1. B$_{3}$PAsSb (P3m1, no. 156), ε_[0001] = -1.6%, uniaxial: PBEsol on HSE06 bands + SOC isotropically averaged electron mobility μ$_{e}$ at 300 K 679.1 cm² V⁻¹ s⁻¹, longitudinal electron mobility (parallel to stress, 300 K) 546.4 cm² V⁻¹ s⁻¹, average μ$_{e}$ perpendicular to the stress direction at T = 300 K 745.5 cm² V⁻¹ s⁻¹, μ$_{p}$ at 300 K (isotropic average) 2302 cm² V⁻¹ s⁻¹, μ$_{p}$ (∥ stress, 300 K) 863.2 cm² V⁻¹ s⁻¹, mean transverse hole mobility μ$_{h}$ (⊥ loading axis, T = 300 K) 3021 cm² V⁻¹ s⁻¹
2. GaSi3C3N (Pm): PBEsol on HSE06 bands + SOC isotropically averaged electron mobility μ$_{e}$ at 300 K 631.7 cm² V⁻¹ s⁻¹, μ$_{p}$ at 300 K (isotropic average) 209.6 cm² V⁻¹ s⁻¹
3. indium gallium magnesium oxide (InGaMgO$_{4}$) (R3m, no. 160): PBEsol on HSE06 bands + SOC isotropically averaged electron mobility μ$_{e}$ at 300 K 250.8 cm² V⁻¹ s⁻¹, basal-plane electron mobility at 300 K 271.4 cm² V⁻¹ s⁻¹, c-axis electron mobility μ$_{n}$ (300 K) 209.7 cm² V⁻¹ s⁻¹
4. sodium magnesium arsenide (NaMgAs) (F$\bar{4}$3m, no. 216): PBEsol on HSE06 bands + SOC isotropically averaged electron mobility μ$_{e}$ at 300 K 758.0 cm² V⁻¹ s⁻¹, μ$_{p}$ at 300 K (isotropic average) 24.09 cm² V⁻¹ s⁻¹
5. GaAl$_{2}$NP$_{2}$ (Cm, no. 8): PBEsol on HSE06 bands + SOC isotropically averaged electron mobility μ$_{e}$ at 300 K 379.5 cm² V⁻¹ s⁻¹, μ$_{p}$ at 300 K (isotropic average) 178.0 cm² V⁻¹ s⁻¹
6. tin disulfide (SnS$_{2}$) (I$\bar{4}$2d, no. 122): PBEsol on HSE06 bands + SOC isotropically averaged electron mobility μ$_{e}$ at 300 K 86.40 cm² V⁻¹ s⁻¹, basal-plane electron mobility at 300 K 89.20 cm² V⁻¹ s⁻¹, c-axis electron mobility μ$_{n}$ (300 K) 80.79 cm² V⁻¹ s⁻¹ [expt.: SnS2 (P-3m1): electron mobility 50 cm²/(V s) (single crystal), electron mobility 51.5 cm²/(V s) (295 K, Hall mobility, highest value in a review's table), electron mobility 46 cm²/(V s) (single crystal, 298 K, n-type, vapor transport, annealed 500 C in sulfur)]
7. wurtzite CdSe (P63mc), -0.75% uniaxial strain along [11-20]: PBEsol on HSE06 bands + SOC isotropically averaged electron mobility μ$_{e}$ at 300 K 737.0 cm² V⁻¹ s⁻¹, longitudinal electron mobility (parallel to stress, 300 K) 729.0 cm² V⁻¹ s⁻¹, average μ$_{e}$ perpendicular to the stress direction at T = 300 K 741.0 cm² V⁻¹ s⁻¹, μ$_{p}$ at 300 K (isotropic average) 42.03 cm² V⁻¹ s⁻¹, μ$_{p}$ (∥ stress, 300 K) 56.08 cm² V⁻¹ s⁻¹, mean transverse hole mobility μ$_{h}$ (⊥ loading axis, T = 300 K) 35.00 cm² V⁻¹ s⁻¹ [expt.: unstrained CdSe (P63mc): hole mobility 50 cm²/(V s) (300 K); unstrained CdSe (hexagonal (α), P63mc): electron mobility 650 cm²/(V s)]
8. cadmium germanium nitride (CdGeN$_{2}$) (I$\bar{4}$2d, no. 122), ε$_{biax}$ = -0.8% in the (001) plane: PBEsol on HSE06 bands + SOC isotropically averaged electron mobility μ$_{e}$ at 300 K 866.4 cm² V⁻¹ s⁻¹, directionally averaged electron mobility in the plane of the applied strain at T = 300 K 888.3 cm² V⁻¹ s⁻¹, electron mobility μ$_{e}$ normal to the strain plane at 300 K 822.5 cm² V⁻¹ s⁻¹, μ$_{p}$ at 300 K (isotropic average) 22.20 cm² V⁻¹ s⁻¹, mean μ$_{p}$ within the strained plane at T = 300 K 22.55 cm² V⁻¹ s⁻¹, mobility of holes along the normal to the strained plane at T = 300 K 21.49 cm² V⁻¹ s⁻¹
9. HfAuGa intermetallic (F$\bar{4}$3m, no. 216): PBEsol on HSE06 bands + SOC isotropically averaged electron mobility μ$_{e}$ at 300 K 328.4 cm² V⁻¹ s⁻¹, directionally averaged electron mobility in the plane of the applied strain at T = 300 K 328.4 cm² V⁻¹ s⁻¹, electron mobility μ$_{e}$ normal to the strain plane at 300 K 328.4 cm² V⁻¹ s⁻¹, μ$_{p}$ at 300 K (isotropic average) 78.88 cm² V⁻¹ s⁻¹, mean μ$_{p}$ within the strained plane at T = 300 K 78.88 cm² V⁻¹ s⁻¹, mobility of holes along the normal to the strained plane at T = 300 K 78.88 cm² V⁻¹ s⁻¹
10. YScInN3 (Imm2), -1% biaxial strain in the (001) plane: PBEsol on HSE06 bands + SOC isotropically averaged electron mobility μ$_{e}$ at 300 K 245.2 cm² V⁻¹ s⁻¹, directionally averaged electron mobility in the plane of the applied strain at T = 300 K 172.6 cm² V⁻¹ s⁻¹, electron mobility μ$_{e}$ normal to the strain plane at 300 K 390.3 cm² V⁻¹ s⁻¹
11. ZnSiN2 (R3m), at 2.5 GPa: PBEsol on HSE06 bands + SOC isotropically averaged electron mobility μ$_{e}$ at 300 K 802.3 cm² V⁻¹ s⁻¹, basal-plane electron mobility at 300 K 941.0 cm² V⁻¹ s⁻¹, c-axis electron mobility μ$_{n}$ (300 K) 524.9 cm² V⁻¹ s⁻¹, μ$_{p}$ at 300 K (isotropic average) 53.64 cm² V⁻¹ s⁻¹, hole mobility perpendicular to the c axis at 300 K 74.30 cm² V⁻¹ s⁻¹
12. α-mercury sulfide, ε$_{biax}$ = -3% in the (10$\bar{1}$0) plane: PBEsol on HSE06 bands + SOC isotropically averaged electron mobility μ$_{e}$ at 300 K 51.50 cm² V⁻¹ s⁻¹, directionally averaged electron mobility in the plane of the applied strain at T = 300 K 56.07 cm² V⁻¹ s⁻¹, electron mobility μ$_{e}$ normal to the strain plane at 300 K 42.34 cm² V⁻¹ s⁻¹, μ$_{p}$ at 300 K (isotropic average) 18.89 cm² V⁻¹ s⁻¹, mean μ$_{p}$ within the strained plane at T = 300 K 21.60 cm² V⁻¹ s⁻¹, mobility of holes along the normal to the strained plane at T = 300 K 13.47 cm² V⁻¹ s⁻¹ [expt.: unstrained HgS (cinnabar (trigonal), P3121): electron mobility 50 cm²/(V s)]
13. periclase (magnesium oxide), ε_[001] = +1%, uniaxial: PBEsol on HSE06 bands + SOC isotropically averaged electron mobility μ$_{e}$ at 300 K 307.1 cm² V⁻¹ s⁻¹, longitudinal electron mobility (parallel to stress, 300 K) 301.9 cm² V⁻¹ s⁻¹, average μ$_{e}$ perpendicular to the stress direction at T = 300 K 309.7 cm² V⁻¹ s⁻¹ [expt.: unstrained MgO (rocksalt, Fm-3m): electron mobility 10 cm²/(V s) (300 K, Hall mobility)]
14. ZrOsIrAl (F-43m): PBEsol on HSE06 bands + SOC isotropically averaged electron mobility μ$_{e}$ at 300 K 150.6 cm² V⁻¹ s⁻¹, μ$_{p}$ at 300 K (isotropic average) 1562 cm² V⁻¹ s⁻¹
15. ordered Sn$_{0.125}$Si$_{0.875}$ (I$\bar{4}$2m, no. 121): PBEsol on HSE06 bands + SOC (remark: doubtful) isotropically averaged electron mobility μ$_{e}$ at 300 K 1333 cm² V⁻¹ s⁻¹, basal-plane electron mobility at 300 K 1324 cm² V⁻¹ s⁻¹, c-axis electron mobility μ$_{n}$ (300 K) 1352 cm² V⁻¹ s⁻¹, directionally averaged electron mobility in the plane of the applied strain at T = 300 K 1324 cm² V⁻¹ s⁻¹, electron mobility μ$_{e}$ normal to the strain plane at 300 K 1352 cm² V⁻¹ s⁻¹, μ$_{p}$ at 300 K (isotropic average) 1493 cm² V⁻¹ s⁻¹
16. ordered Sc$_{0.5}$In$_{0.25}$Ga$_{0.25}$N (P2/m, no. 10): PBEsol on HSE06 bands + SOC isotropically averaged electron mobility μ$_{e}$ at 300 K 139.9 cm² V⁻¹ s⁻¹, μ$_{p}$ at 300 K (isotropic average) 72.44 cm² V⁻¹ s⁻¹
17. tin platinum sulfide (SnPtS$_{4}$) (P$\bar{3}$m1, no. 164): PBEsol on HSE06 bands + SOC isotropically averaged electron mobility μ$_{e}$ at 300 K 101.4 cm² V⁻¹ s⁻¹, basal-plane electron mobility at 300 K 119.0 cm² V⁻¹ s⁻¹, c-axis electron mobility μ$_{n}$ (300 K) 66.29 cm² V⁻¹ s⁻¹
18. wurtzite BeO (P63mc), +2.4% uniaxial strain along [1-100]: PBEsol on HSE06 bands + SOC isotropically averaged electron mobility μ$_{e}$ at 300 K 454.8 cm² V⁻¹ s⁻¹, longitudinal electron mobility (parallel to stress, 300 K) 467.8 cm² V⁻¹ s⁻¹, average μ$_{e}$ perpendicular to the stress direction at T = 300 K 448.4 cm² V⁻¹ s⁻¹
19. cesium indium sulfide (CsInS$_{2}$) (I4/mcm, no. 140): PBEsol on HSE06 bands + SOC isotropically averaged electron mobility μ$_{e}$ at 300 K 88.19 cm² V⁻¹ s⁻¹, basal-plane electron mobility at 300 K 74.73 cm² V⁻¹ s⁻¹, c-axis electron mobility μ$_{n}$ (300 K) 115.1 cm² V⁻¹ s⁻¹
20. Na$_{3}$TeH (Pm$\bar{3}$m, no. 221): PBEsol on HSE06 bands + SOC isotropically averaged electron mobility μ$_{e}$ at 300 K 83.66 cm² V⁻¹ s⁻¹
21. magnesium boron nitride (Mg$_{3}$BN$_{3}$) (P4/mmm, no. 123), ε$_{biax}$ = +1% in the (001) plane: PBEsol on HSE06 bands + SOC isotropically averaged electron mobility μ$_{e}$ at 300 K 166.5 cm² V⁻¹ s⁻¹, directionally averaged electron mobility in the plane of the applied strain at T = 300 K 200.1 cm² V⁻¹ s⁻¹, electron mobility μ$_{e}$ normal to the strain plane at 300 K 99.42 cm² V⁻¹ s⁻¹
22. B4N3P (Cm), -1% biaxial strain in the (001) plane: PBEsol on HSE06 bands + SOC isotropically averaged electron mobility μ$_{e}$ at 300 K 492.3 cm² V⁻¹ s⁻¹, directionally averaged electron mobility in the plane of the applied strain at T = 300 K 450.6 cm² V⁻¹ s⁻¹, electron mobility μ$_{e}$ normal to the strain plane at 300 K 575.7 cm² V⁻¹ s⁻¹, μ$_{p}$ at 300 K (isotropic average) 413.0 cm² V⁻¹ s⁻¹, mean μ$_{p}$ within the strained plane at T = 300 K 495.8 cm² V⁻¹ s⁻¹
23. GaBP$_{2}$ (P3m1, no. 156), ε$_{biax}$ = +2.4% in the (10$\bar{1}$0) plane: PBEsol on HSE06 bands + SOC isotropically averaged electron mobility μ$_{e}$ at 300 K 682.4 cm² V⁻¹ s⁻¹, directionally averaged electron mobility in the plane of the applied strain at T = 300 K 852.6 cm² V⁻¹ s⁻¹, μ$_{p}$ at 300 K (isotropic average) 688.0 cm² V⁻¹ s⁻¹, mean μ$_{p}$ within the strained plane at T = 300 K 376.0 cm² V⁻¹ s⁻¹, mobility of holes along the normal to the strained plane at T = 300 K 1312 cm² V⁻¹ s⁻¹
24. CaZnSi2N4 (I-4): PBEsol on HSE06 bands + SOC isotropically averaged electron mobility μ$_{e}$ at 300 K 156.2 cm² V⁻¹ s⁻¹, basal-plane electron mobility at 300 K 168.8 cm² V⁻¹ s⁻¹, c-axis electron mobility μ$_{n}$ (300 K) 131.0 cm² V⁻¹ s⁻¹